First-principles data

MACE-MPA-0+D3(BJ) (machine-learned potential) run on GaInSc2O6 (space group P-3m1, trigonal), (0001) plane strained biaxially by +1.6%, remaining dimensions unchanged finished: strain energy = 7.940 meV per atom, average in-plane normal stress (+ tensile, − compressive) = 6.196 GPa
SevenNet-l3i5 (machine-learned potential) run on Pd2CaAs2 (space group I4/mmm, tetragonal), under biaxial strain of +1% in the (001) plane finished: strain energy = 0.791 meV per atom, average in-plane normal stress (+ tensile, − compressive) = 0.655 GPa
GFN1-xTB (tight binding) run on MoWS2Se2 (space group P-6m2, hexagonal), -2% strain applied along the [1-100] axis (remark: without LO-TO splitting) finished: ω_max(Γ) = 442 cm^-1
GGA-PBE run on L10 ZnNi finished: cell volume per atom = 12.1 Å3/atom [lab value: volume = 12.19 Å³/atom (diffraction)]